DFT results

Compound; Symmetry; Case; Theory; Result; expt.
AgMgAlS3; C2221; -; r2SCAN+rVV10; incompressibility 65 GPa; -
tetragonal MgHfN2; I4_1/amd; -; r2SCAN+rVV10; theoretical minimum direct energy gap 1.15 eV; -
NaSrSb; P-62m; (10-11) surface; r2SCAN meta-GGA; γ_surf 0.59 J m⁻²; -
tetragonal copper(II) chromite; I4_1/amd; -; r2SCAN+U; formation energy -1.92 eV per atom; formation enthalpy = -1293.3 kJ/mol (tetragonal, 298 K)
Nb4Co3NiSn4; P-43m; (111) surface, no spin; r2SCAN meta-GGA; γ_surf 1.96 J m⁻²; -
MgGaSbTe; R3m; -; HSE06 hybrid DFT; "theoretical minimum direct energy gap 1.10 eV; theoretical E_g (with SOC) 0.86 eV"; -
monoclinic tantala (Ta2O5); C2/m; -; HSE06 hybrid DFT; theoretical bandgap 3.89 eV; Ta2O5 (Amm2): band gap = 4.0 eV (powder, diffuse reflectance)
monoclinic Zn2AlVN4; Pc; point defect Si_V; the study of a defect (r2SCAN, against HSE06's band edges, with one trapped carrier's self-interaction removed); ΔH_f of the defect at E_F = E_VBM + E_g/2 in its most favorable growth limit 0.63 eV; -
cubic Ca24Sn3TeO32; Pm-3m; (100)-oriented surface; r2SCAN meta-GGA; γ_surf 0.64 J m⁻²; -
cubic Fe3Pt; Pm-3n; -; r2SCAN meta-GGA; "shear modulus 90 GPa; Young's modulus 234 GPa"; -
Cs4Li3CuSe2S2; P-4m2; (001) surface; r2SCAN+rVV10; "semilocal ionization energy 1.38 eV; electron affinity (semilocal DFT) -0.41 eV"; -
orthorhombic CsPd2As2; Cmcm; -; r2SCAN meta-GGA; formation energy -0.57 eV per atom; -
LiTaSiO5; P21/c; -; r2SCAN meta-GGA; formation energy -2.99 eV per atom; -
rhombohedral Al3CrO6; R3; -; HSE06 hybrid DFT; "Heyd–Scuseria–Ernzerhof (HSE06) bulk modulus B 253 GPa; G_HSE06 153 GPa; HSE06 Young's modulus 382 GPa"; -
orthorhombic Pr6Dy9H4O15F11; Amm2; -; r2SCAN meta-GGA; "ρ 8.06 g cm⁻³; energy above the convex hull of competing phases 181 meV per atom"; -
tetragonal YAlAs2; I-42d; -; HSE06+D3; magnetic moment per atom 0.00 Bohr magnetons per atom; -